When monoclinic HfSiN<sub>2</sub>O (P2<sub>1</sub>, monoclinic) is calculated with DFT (PBE) (remark: without LO-TO splitting), the highest optical phonon frequency at Γ is 937 cm^-1.

When Mg7Ti (Fm-3m) is calculated with r2SCAN+rVV10, the total magnetic moment per atom is 0.25 Bohr magnetons per atom.

When orthorhombic Ru-Ir compound Ru<sub>3</sub>Ir (Imm2, orthorhombic) (+0.8% biaxial strain in the (100) plane) is calculated with DFT-LDA, the average DOS within approximately ±0.2 eV of the Fermi level is 0.803 states/eV per atom and the Fermi velocity averaged over the Fermi surface is 5.987 10⁵ m/s.

We ran SevenNet-l3i5 (machine-learned potential) on tetragonal Pb<sub>3</sub>HfTi<sub>2</sub>O<sub>9</sub> (lead hafnium titanium oxide) (P4mm, tetragonal) and found that its compression modulus is 57 GPa.

When SnSi2O6 (C222) (at 2.5 GPa) is calculated with PBE+D3(BJ), the calculated band-gap energy is 3.29 eV.

When wurtzite magnesium monosulfide (-1.6% biaxial strain in the (0001) plane) is calculated with GW (G0W0@PBE), the calculated E<sub>g</sub>^dir is 5.255 eV.

When monoclinic Ru-Co compound RuCo<sub>5</sub> (C2/m, monoclinic) is calculated with LDA (VWN), the average DOS within approximately ±0.2 eV of the Fermi level is 1.614 states/eV per atom, the near-E<sub>F</sub> spin polarization is -17.33 % and the maximum spin magnetic moment on a single atom is 1.495 Bohr magnetons.

We ran DFT (PBE) on a 2D form of niobium(IV) sulfide (NbS<sub>2</sub>) and found that its E<sub>vac</sub> − E<sub>F</sub> is 5.34 eV.

We ran PBE+D3(BJ) on rhombohedral AgSbBr<sub>4</sub> (R-3m, rhombohedral) and found that its mass density is 5.444 g/cm³, its average nearest-neighbour interatomic distance is 2.873 Å, its a-axis length is 4.208 Å, its c-axis lattice parameter is 32.77 Å and its average distance from the Sb site to its 6 nearest neighbors is 2.898 Å.

When tetragonal Pb<sub>2</sub>SnZrO<sub>6</sub> (lead tin zirconium oxide) (P4/mmm, tetragonal) is calculated with DFT (PBEsol), the CBM effective mass is 0.28 m₀.

When trigonal Ti-Nb-Cu compound Ti<sub>3</sub>Nb<sub>2</sub>Cu<sub>5</sub> (P3m1, trigonal) (at 10 GPa) is calculated with MACE-MPA-0 (machine-learned potential), the cell volume per atom is 14.0 Å³ per atom.

When rhombohedral Sr<sub>2</sub>NiAl<sub>6</sub>O<sub>12</sub> (strontium nickel aluminum oxide) (R-3, rhombohedral) is calculated with PBE+U, the formation energy is -2.86 eV atom⁻¹.

Experiment gives unstrained FeGe2 (I4/mcm) an ordered moment of 1 μB (for Fe, 4.2 K, approximate). When FeGe2 (Fmmm) (+1% biaxial strain in the (110) plane) is calculated with DFT (PBE) (remark: doubtful: the run may have ended in a false, metastable or unconverged electronic or spin state), the average DOS within approximately ±0.4 eV of the Fermi level is 0.473 states/eV per atom and the maximum spin magnetic moment on a single atom is 1.329 Bohr magnetons.

When trigonal SnSi<sub>5</sub> (tin silicide) (P3m1, trigonal) (+1.2% shear strain between [0001] and [11-20]) is calculated with GFN1-xTB (tight binding), the minimum optical phonon frequency ω<sub>min</sub> at the Γ point (imaginary modes negative) is 51.15 cm^-1.

Measurements on AlSb (F-43m) find a band gap of 1.6 eV. When zincblende aluminium antimonide is calculated with HSE03, the calculated band-gap energy is 1.72 eV.

Experimentally, unstrained Si2N2O (Cmc21) has a volume of 11.81 Å³/atom (diffraction). We ran DFT (PBE) on orthorhombic disilicon dinitride oxide (Si<sub>2</sub>N<sub>2</sub>O) (Cmc2<sub>1</sub>, orthorhombic) (-2% uniaxial strain along [100]) and found that its cell volume per atom is 12.0 Å³ per atom.

Experimentally, GeBi4Te7 (P-3m1) has an electron mass of 0.27 m_e (conductivity mass, strongly degenerate n-type, reflectivity). When trigonal GeBi<sub>4</sub>Te<sub>7</sub> (P-3m1, trigonal) (+1% biaxial strain in the (0001) plane) is calculated with vdW-DF-cx, the CBM effective mass is 0.11 m₀.

When tetragonal PbMgSSe (P4/mmm, tetragonal) is calculated with DFT (PBEsol), the minimum optical phonon frequency ω<sub>min</sub> at the Γ point (imaginary modes negative) is -127.2 cm^-1.

In the lab, NiSi (Pnma) shows a = 5.18, b = 3.34, c = 5.62 Å (diffraction, on the paper's own axes). In the lab, unstrained NiSi (Pnma) shows a density of 5.93 g/cm³. We ran DFT (PBEsol) on orthorhombic nickel monosilicide (Pnma, orthorhombic) (+1.6% biaxial strain in the (001) plane) and found that its a-axis length is 5.199 Å, its unit-cell edge length b is 3.406 Å, its c-axis lattice parameter is 5.415 Å, its mass density is 6.012 g/cm³, its average nearest-neighbour interatomic distance is 2.277 Å and its d<sub>min</sub>(Si–first shell) is 2.277 Å.

We ran DFT (PBEsol) on TiHfO4 (Cmmm) (-1.6% biaxial strain in the (001) plane) and found that its reciprocal of the direction-averaged inverse hole effective mass is 1.818 m₀, its E<sub>strain</sub> is 7.391 meV/atom and its avg. in-plane stress (+ = tension) is -6.356 GPa.

Measurements on ZrO2 (phase not stated) find a band gap of 5.8 eV (gate oxide). We ran DFT (PBE) on anatase-type ZrO2 (I41/amd) (+2% biaxial strain in the (001) plane, other dimensions held) and found that its calculated band-gap energy is 3.55 eV.

In the lab, MgF2 (P42/mnm) shows a band gap of 12.4 eV (reflectance). When rhombohedral magnesium difluoride (MgF<sub>2</sub>) (R-3m, rhombohedral) is calculated with PBE+D3, the calculated E<sub>g</sub>^dir is 6.679 eV.

When Cs2Sn2Br3I3 (Pmmm) (-0.75% biaxial strain in the (001) plane) is calculated with DFT-LDA (remark: doubtful), the E<sub>strain</sub> is 0.893 meV/atom.

We ran TPSS on cubic Cs<sub>2</sub>PdAgF<sub>6</sub> (cesium palladium silver fluoride) (Fm-3m, cubic) and found that its average DOS within approximately ±0.2 eV of the Fermi level is 0.422 states/eV per atom.

Experimentally, (In0.25Ga0.75)2O3 (alloy) has a band gap of 4.55 eV (film). When InGa3O6 (R3) (+2.4% uniaxial strain along [0001], other dimensions held) is calculated with GLLB-SC, the calculated band-gap energy is 3.56 eV.

As measured, MgGeO3 (Pbca) has an optical gap of 5.68 eV (polycrystal, 295 K, diffuse reflectance). We ran HSE06@PBE on orthorhombic perovskite magnesium metagermanate and found that its calculated band-gap energy is 4.69 eV.

When NaAgClBr (R3m) (+2% biaxial strain in the (0001) plane) is calculated with PBE+D3, the cell volume per atom is 24.1 Å³ per atom.

When NiAs-type nickel monotelluride (P6<sub>3</sub>/mmc, hexagonal) (-0.5% biaxial strain in the (0001) plane) is calculated with SevenNet-l3i5 (machine-learned potential) (remark: without LO-TO splitting), the highest optical phonon frequency at Γ is 223 cm^-1.

We ran SevenNet-l3i5 (machine-learned potential) on PbSn2O3 (P21/m) and found that its cell volume per atom is 19.9 Å³ per atom.

When trigonal VHfSSe<sub>3</sub> (P3m1, trigonal) (+2% uniaxial strain along [11-20]) is calculated with DFT-LDA, the average DOS within approximately ±0.2 eV of the Fermi level is 0.374 states/eV per atom, the near-E<sub>F</sub> spin polarization is 44.52 % and the maximum spin magnetic moment on a single atom is 1.002 Bohr magnetons.

When calcite-type gallium orthoborate (R-3c, rhombohedral) (-3% biaxial strain in the (0001) plane) is calculated with PBE0@PBE, the calculated band-gap energy is 6.77 eV.

When rhombohedral LiAgF<sub>2</sub> (lithium silver fluoride) (R-3m, rhombohedral) is calculated with DFT-LDA, the formation energy is -2.15 eV atom⁻¹.